Simulation summary

formula, symmetry, method, volume [Å³/atom], observed
L12 Ir₃Ta, "Pm-3m, cubic", r2SCAN, 14.8, volume 14.70 Å³/atom (diffraction)
NaMo3S3, Imma, r2SCAN+rVV10, 20.7, -
CdCuNaS₂, "P3m1, trigonal", r2SCAN, 20.0, -
TiF2, Fm-3m, r2SCAN+rVV10, 11.1, volume 11.42 Å³/atom (diffraction)
Ni₃Ba₂P₃H, "P4/mmm, tetragonal", r2SCAN, 18.4, -
Ba₃K₃AsP₂, "P-62m, hexagonal", r2SCAN, 33.6, -
K2SnH2S3, P1, r2SCAN, 24.4, -
Au₂Li₃I₅, "C222, orthorhombic", r2SCAN+rVV10, 33.5, -
TlSbP2S6, P21, r2SCAN+rVV10, 24.2, -
Tl₂AsF₅, "Fmm2, orthorhombic", vdW-DF-cx, 19.5, -
PdCaSb, "Pnma, orthorhombic", r2SCAN+rVV10, 22.3, -
TaCaO₂N, "Pmc2₁, orthorhombic", r2SCAN, 12.3, -
BaPdHfS3, Cmcm, r2SCAN, 21.5, -
SnCaSrO₄, "P2₁, monoclinic", r2SCAN, 14.3, -
CaI3(SCN), P-1, r2SCAN+rVV10, 31.6, -
VMg₂N₃, "C2/m, monoclinic", r2SCAN, 9.4, -